Simulation summary

LDA predicts that monoclinic mercury phosphide HgP<sub>4</sub> in P2<sub>1</sub>/c has a ΔH<sub>f</sub> of 0.02 eV per atom.

PBE gives trigonal potassium silver oxide KAg<sub>3</sub>O<sub>2</sub> in P-3m1 a conduction-band effective mass of 2.25 mₑ.

PBE gives Hf5TaCN5 in P3m1 (at 8 GPa) an a-axis lattice constant of 3.189 Å, a cell length c of 15.53 Å, a crystal density of 14.03 g/cm^3, a mean nearest-neighbor separation of 2.238 Å and a mean Ta-site bond distance (CN = 6) of 2.211 Å.

PBE+U gives tetragonal lutetium manganese oxide Lu<sub>3</sub>Mn<sub>2</sub>O<sub>7</sub> in I4/mmm a net magnetization of 0.75 μ_B/atom.

PBE predicts that tungsten (biaxial ε<sub>∥</sub> = -0.75%, (110) plane) has a N(E) within ~0.2 eV of E<sub>F</sub> of 0.457 states/eV per atom, a mean magnitude of the group velocity on the Fermi surface of 8.121 10⁵ m/s, an E<sub>strained</sub> − E<sub>unstrained</sub> of 3.676 meV atom⁻¹ and a mean in-plane stress (negative in compression) of -4.149 GPa.

PBEsol gives orthorhombic Fe<sub>3</sub>CoPdCu intermetallic in Amm2 a crystal density of 9.321 g/cm^3, a mean nearest-neighbor separation of 2.488 Å, an a-axis lattice constant of 3.644 Å, a lattice parameter b of 3.643 Å, a cell length c of 10.64 Å and a mean Cu-site bond distance (CN = 12) of 2.549 Å.

PBE+D3(BJ) gives rhombohedral lead bismuth selenide PbBi<sub>6</sub>Se<sub>10</sub> in R-3m (remark: doubtful: the gap is so narrow that the bands may be inverted) a hole effective mass (harmonic mean over directions) of 0.126 mₑ.

PBE0@PBE predicts that InGa3Se4 in P3m1 has a calculated band gap of 1.97 eV.

CHGNet 0.3.0 (machine-learned potential) predicts that tetragonal RhPt intermetallic in P4/mmm (biaxial ε<sub>∥</sub> = +1.6%, (110) plane) has an atomic volume of 15.1 Å³ per atom.

optB88-vdW predicts that theta-aluminum oxide in C2/m (at p = 10 GPa) has a hole effective mass (harmonic mean over directions) of 3.485 mₑ.

PBEsol gives hexagonal manganese selenide in P6<sub>3</sub>/mmc an a-axis lattice constant of 3.677 Å, a cell length c of 6.048 Å, a crystal density of 6.280 g/cm^3, a mean nearest-neighbor separation of 2.606 Å, a shortest Se nearest-neighbour distance of 2.606 Å and a maximum distance from Se to its first-shell neighbors of 2.606 Å. As measured, it has a = 3.87, c = 6.3 Å (NiAs type, powder, 4.2 K, neutron diffraction). As measured, MnSe (Fm-3m) has a density of 5.45 g/cm³.

AM05 predicts that rhombohedral HZO in R-3m (at p = 1.5 GPa) has an atomic volume of 10.7 Å³ per atom.

PBEsol gives a sheet of Sn2CrWTe6 a N(E) within ~0.2 eV of E<sub>F</sub> of 0.730 states/eV per atom, a spin polarization near E<sub>F</sub> of -19.17 % and a maximum local spin moment of 2.925 μB.

BLYP gives orthorhombic niobium vanadium oxide NbVO<sub>4</sub> in Cmmm a net magnetization of 0.32 μ_B/atom.

PBEsol gives MnFePt6 in P4/mmm (+1.5% biaxial strain in the (100) plane) an atomic volume of 14.6 Å³ per atom.

r2SCAN predicts that monoclinic GeMg<sub>2</sub>O<sub>6</sub>Si in Cm has an a-axis lattice constant of 12.61 Å, a lattice parameter b of 2.957 Å, a cell length c of 5.688 Å, a crystal density of 3.914 g/cm^3, a mean nearest-neighbor separation of 1.748 Å and an angle β between the conventional lattice vectors a and c of 101.0 deg.

PBE gives a 2D form of molybdenum tin selenide MoSnSe<sub>4</sub> a N(E) within ~0.2 eV of E<sub>F</sub> of 0.587 states/eV per atom.

PBE+D3 gives 14H-SiC in P3m1 (-1.5% biaxial strain in the (10-10) plane) a conduction-band effective mass of 0.45 mₑ. Measurements on unstrained SiC (α, P63mc) find an electron mass of 0.6 m_e (averaged effective mass).

r2SCAN gives tetragonal cesium tantalum oxide Cs<sub>3</sub>TaO<sub>8</sub> in I-42m (biaxial ε<sub>∥</sub> = +3%, (110) plane) an atomic volume of 19.8 Å³ per atom.

HSE06@PBE predicts that Sn2OS in P-4m2 (on the lattice of Pb2OS) has a calculated minimum direct band gap of 0.749 eV.

PBEsol predicts that PbAl2SnO6 in I-42m has an atomic volume of 10.5 Å³ per atom.

HSEsol gives zinc-blende GaSb in F-43m a calculated band gap of 0.76 eV. Measurements on GaSb (F-43m) find a band gap of 0.81 eV (zincblende, 4 K).

TPSS predicts that rhombohedral GeSi<sub>4</sub> in R-3m has a calculated band gap of 0.57 eV. Experiment gives Si0.8Ge0.2 (alloy, amorphous) an optical gap of 1.62 eV (film, hydrogenated (a-Si1-xGex:H), glow discharge).

rSCAN gives rhombohedral titanium iridium oxide TiIrO<sub>3</sub> in R3c a N(E) within ~0.2 eV of E<sub>F</sub> of 0.908 states/eV per atom.